crystal & symmetry & system & theory & remark & CBM effective mass [mₑ] & experimental value \\
\hline
high-pressure clinoenstatite (MgSiO3) & C2/c & +2% biaxial strain in the (100) plane & GGA-PBEsol & - & 0.40 & - \\
C$_6$H$_2$B$_2$Cl$_2$O$_4$ & P$\bar{1}$ & - & BEEF-vdW & doubtful & 2.67 & - \\
Zn3MnO4 & Pmmm & - & HISS & - & 0.28 & - \\
CsKSe & P4/nmm & - & r²SCAN & - & 0.29 & - \\
GaInP$_2$ & P3m1 & - & AM05 & - & 0.09 & GaInP2 (alloy, F-43m): electron mass = 0.092 m_e (film, optically detected cyclotron resonance) \\
C$_{10}$H$_6$Se$_2$ & P$\bar{1}$ & - & HSE06+D3 & - & 1.44 & - \\
CH$_3$Cl & P2$_1$/c & - & r²SCAN+D3(BJ) & - & 1.59 & - \\
MgSiS$_3$ & C2/c & - & r²SCAN+rVV10 & - & 0.42 & - \\
ZnO (zinc oxide) & P3m1 & -1.2% uniaxial strain along [11-20] & DFT-LDA & - & 0.15 & unstrained ZnO (wurtzite, P63mc): electron mass = 0.275 m_e (6 K, cyclotron resonance) \\
Ca$_2$TeF$_2$ & P$\bar{3}$m1 & -1.5% biaxial strain in the (11-20) plane & r²SCAN & - & 0.56 & - \\
Sn$_4$Te$_3$SeH$_4$I$_4$ & R3m & - & r²SCAN+rVV10 & doubtful: the gap is so narrow that the bands may be inverted & 0.50 & - \\
CuAg$_2$FrTe$_2$ & C2/m & - & r²SCAN & doubtful: it relaxed to a cell whose proportions differ from the given one's by over 8% & 0.41 & - \\
MgCaPH & R$\bar{3}$m & - & HSE & - & 0.49 & - \\
C$_4$H$_8$N$_2$O$_2$Se & P$\bar{1}$ & +1.5% uniaxial strain along [010] & rVV10 & doubtful & 3.48 & - \\
M-type LuTaO4 & C2/c & +1% biaxial strain in the (001) plane, other dimensions held & HSE & - & 1.39 & - \\
COSe & R3m & +4.5% biaxial strain in the (10-10) plane, other dimensions held & rVV10 & - & 1.37 & - \\